First-principles data

L12 CrPt<sub>3</sub> by optB88-vdW → volume 15.1 Å³/atom; vs experimental value: volume 14.52 Å³/atom (diffraction)